PrLuAgZn (space group P4mm) by WC (remark: doubtful) -> total magnetic moment per atom 0.6 μB/atom
rorisite (CaFCl) (space group P4/nmm) by PBEsol -> lattice parameter along the a axis 3.851 angstrom, unit cell dimension c 6.751 angstrom, crystal density 3.135 g/cm^3, average nearest-neighbor distance 2.536 angstrom [observed: a = 3.89, c = 6.81 Å (X-ray diffraction)]
Sn<sub>2</sub>Al (space group I4/mmm) by r2SCAN+rVV10 -> DOS within ~0.2 eV of E<sub>F</sub> 0.531 states/eV per atom
In<sub>4</sub>AlAsSb<sub>4</sub> (space group P4mm) by PBEsol -> average volume per atom 26 A^3/atom